When the (100) surface of Hf2Nb3TiC6 (space group C2/m) (9.5 Å film) is calculated with r2SCAN+SOC (remark: doubtful), the density of states within about 0.2 eV of the Fermi level is 0.429 states/eV per atom.

We ran DFT (PBEsol) on a TiV2WN2(010) slab (space group Imm2, #44) (thickness t = 6.3 Å) and found that its density of states within about 0.2 eV of the Fermi level is 0.823 states/eV per atom.

When a zirconium monogermanide(010) slab (space group Cmcm, #63) (thickness t = 15.1 Å) is calculated with GAM, the density of states within about 0.2 eV of the Fermi level is 0.587 states/eV per atom.

We ran GAM on the (10-10) surface of Sc3CoIn (space group P63/mmc) (17.7 Å film) and found that its density of states within about 0.2 eV of the Fermi level is 0.932 states/eV per atom.

When the (100) surface of SrAu2AgGe (space group Imm2) (8.8 Å film) is calculated with v2-sregTM, the density of states within about 0.2 eV of the Fermi level is 0.420 states/eV per atom.

When Y5SnS4 (space group I4/m, #87) is calculated with r2SCAN+D3(BJ)-ATM, the density of states within about 0.2 eV of the Fermi level is 0.388 states/eV per atom.

We ran PBEsol+SOC on CeRuSiH (space group P4/nmm, #129) and found that its density of states within about 0.2 eV of the Fermi level is 1.418 states/eV per atom, its largest spin moment on one atom is 0.277 μB and its largest orbital moment on one atom, in size is 0.157 μB. In the lab, CeRuSiH (P4/nmm) shows an ordered moment of 1.68 μB (for Ce, 1.5 K, neutron powder diffraction).

When a Sc3NiZn2(101) slab (space group P4/mmm, #123) (thickness t = 12.3 Å) is calculated with HISS, the density of states within about 0.2 eV of the Fermi level is 0.476 states/eV per atom.

When a (001) film of Sc6Ag5Sn (about 7 Å thick ({110} on the underlying cubic axes)) is calculated with HSEsol, the density of states within about 0.2 eV of the Fermi level is 0.684 states/eV per atom.

We ran r2SCAN meta-GGA on a ThPo2Br2(110) slab (space group C2/m, #12) (thickness t = 11.8 Å) (remark: doubtful) and found that its density of states within about 0.2 eV of the Fermi level is 0.285 states/eV per atom.

When TaW6 (space group R-3, #148) is calculated with r2SCAN meta-GGA, the density of states within about 0.2 eV of the Fermi level is 0.342 states/eV per atom.

We ran r2SCAN+rVV10 on a Nb2CoSi2(100) slab (space group C2/m, #12) (thickness t = 8.4 Å) and found that its density of states within about 0.2 eV of the Fermi level is 0.582 states/eV per atom.